{"compound": "trigonal ScNi2B", "space_group": "No. 153", "system": "Ag substituting for Ni, 1 in 18", "method": "r2SCAN meta-GGA", "substitution energy [eV]": 1.69}
{"compound": "V4Cr3", "space_group": "Cm", "method": "MS-PBEl", "density of states within about 0.2 eV of the Fermi level [states/eV per atom]": 1.000}
{"compound": "Zr2NbAg", "system": "thin (110)-oriented layer, about 7 Å thick, with Cd for the outermost Ag", "method": "rMS-RPBEl", "work function [eV]": 4.07}
{"compound": "tetragonal zirconium monotelluride (ZrTe)", "space_group": "No. 129", "method": "vdW-DF3-opt2", "formation energy [eV/atom]": -0.89}
{"compound": "A15 Mo3Sn", "space_group": "No. 223", "system": "Al substituting for Mo, 1 in 24", "method": "r2SCAN meta-GGA", "substitution energy [eV]": 0.43}
{"compound": "cubic ZrCu2Zn", "space_group": "No. 225", "method": "DFT-LDA", "density of states within about 0.2 eV of the Fermi level [states/eV per atom]": 0.333, "mean Fermi velocity [10⁵ m/s]": 5.488}
{"compound": "cubic CoCuAl2", "space_group": "No. 225", "method": "SevenNet-0 (machine-learned potential)", "longitudinal speed of sound in a polycrystal [km/s]": 5.471, "transverse speed of sound in a polycrystal [km/s]": 1.938, "elastic Debye temperature [K]": 284.7}
{"compound": "akimotoite (magnesium metasilicate)", "system": "Co substituting for Mg, 1 in 8", "method": "PBEsol+U", "net spin moment of the cell [μB]": 3, "largest spin moment on one atom [μB]": 2.503}
{"compound": "CdHg2SeTe2", "space_group": "Imm2", "system": "(100) surface, 6.8 Å film", "method": "DFT (PBEsol)", "surface energy [J/m2]": 0.24}
{"compound": "half-Heusler ScNiSb", "space_group": "F-43m", "system": "(110) surface, 6.4 Å film", "method": "HSE06 hybrid DFT", "remark": "doubtful: the run may have ended in a false, metastable or unconverged electronic or spin state", "calculated smallest direct gap [eV]": 0.264}
{"compound": "tetragonal Ti2VSn", "space_group": "No. 123", "system": "(110) surface plane, 11.7 Å film", "method": "HSE06 hybrid DFT", "work function [eV]": 4.59}
{"compound": "orthorhombic Sr2GeN2", "space_group": "No. 64", "system": "(110) surface plane, 9.7 Å film", "method": "r2SCAN+rVV10", "ionization energy [eV]": 2.75}
{"compound": "As3PSe6", "space_group": "Cm", "method": "r2SCAN+D3(BJ)", "volume [Å³/atom]": 23.8}
{"compound": "orthorhombic Li2SiSe3", "space_group": "No. 36", "method": "HSE06 hybrid DFT", "mean electron effective mass [m_e]": 0.52}
{"compound": "FrNa2Bi", "system": "thin (010)-oriented layer, about 8 Å thick (on the ordered crystal's own axes), with K for the outermost Na", "method": "r2SCAN meta-GGA", "ionization energy [eV]": 1.79}
{"compound": "rhombohedral ordered In0.5Al2.5N2As", "space_group": "No. 146", "system": "Zn substituting for Al (site 2 of 3), 1 in 10", "method": "DFT (PBEsol)", "remark": "doubtful", "net spin moment of the cell [μB]": 0.248, "largest spin moment on one atom [μB]": 0.051}
{"compound": "cubic MgNbCo2", "space_group": "No. 225", "method": "r2SCAN+rVV10", "volume [Å³/atom]": 13.5}
{"compound": "rhombohedral ordered BaPd3Ga0.5Al0.5", "space_group": "No. 148", "method": "r2SCAN meta-GGA", "density of states within about 0.2 eV of the Fermi level [states/eV per atom]": 0.239}
{"compound": "Ti12Hf3In", "space_group": "Imm2", "method": "r2SCAN meta-GGA", "formation energy [eV/atom]": -0.01}
{"compound": "tetragonal Ta5Mn4Fe", "space_group": "No. 123", "system": "(110) surface plane, 8.6 Å film", "method": "HSE06 hybrid DFT", "density of states within about 0.2 eV of the Fermi level [states/eV per atom]": 0.392, "spin polarisation near the Fermi level [%]": -20.49, "largest spin moment on one atom [μB]": 3.338}
{"compound": "trigonal LaPtSbO6", "space_group": "No. 149", "system": "(11-20) surface plane, 7.9 Å film", "method": "DFT (PBEsol)", "ionization energy [eV]": 5.94}
{"compound": "tetragonal Y2TiIrSi2", "space_group": "No. 115", "method": "SevenNet-0 (machine-learned potential)", "volume [Å³/atom]": 19.5}
{"compound": "monoclinic ordered Mg0.4Hg0.6Te0.3S0.5Se0.2", "space_group": "No. 5", "method": "DFT (PBEsol)", "formation energy [eV/atom]": -0.54}
{"compound": "hexagonal zirconium diselenide (ZrSe2)", "space_group": "No. 186", "system": "2D sheet, 4 layers", "method": "r2SCAN+rVV10", "remark": "doubtful", "electron affinity [eV]": 5.36, "measured": "ZrSe2 (P-3m1): electron affinity 5.02 eV ((001) face, photoemission threshold minus known band gap)"}
{"compound": "TaVMo2S6Se2", "space_group": "Pm", "method": "r2SCAN+D3(BJ)", "density [g/cm³]": 5.700, "mean distance to the nearest neighbour [Å]": 2.423, "lattice constant a [Å]": 5.629, "lattice constant b [Å]": 3.254, "lattice constant c [Å]": 12.45, "β of the conventional cell [°]": 98.64}
{"compound": "orthorhombic dicalcium aluminate (Ca2Al2O5)", "space_group": "No. 46", "system": "Be substituting for Al (4-fold site), 1 in 8", "method": "DD-r2SCANH", "remark": "doubtful", "net spin moment of the cell [μB]": 0.500, "largest spin moment on one atom [μB]": 0.165}
{"compound": "hexagonal HfTaNi6", "space_group": "No. 187", "method": "r2SCAN meta-GGA", "lattice constant a [Å]": 5.156, "lattice constant c [Å]": 4.261}
{"compound": "Sn3GeSi", "space_group": "Cm", "method": "r2SCAN meta-GGA", "lattice constant a [Å]": 7.557, "lattice constant b [Å]": 4.363, "lattice constant c [Å]": 18.00}
{"compound": "cubic NiBi2", "space_group": "No. 205", "system": "Pb substituting for Bi, 1 in 16", "method": "r2SCAN+SOC", "density of states within about 0.4 eV of the Fermi level [states/eV per atom]": 0.558}
{"compound": "tetragonal tribarium silicate (Ba3SiO5)", "space_group": "No. 140", "system": "Rh substituting for Si, 1 in 4", "method": "HSE06 hybrid DFT", "remark": "doubtful", "calculated widest gap near the Fermi level [eV]": 2.017}
{"compound": "tetragonal Ba2CuZnO4", "space_group": "No. 123", "system": "Sb substituting for Cu, 1 in 4", "method": "DFT (PBEsol)", "density of states within about 0.4 eV of the Fermi level [states/eV per atom]": 0.273}
{"compound": "monoclinic MgSe2", "space_group": "No. 12", "system": "(001) surface plane, 9.7 Å film", "method": "r2SCAN meta-GGA", "ionization energy [eV]": 5.48}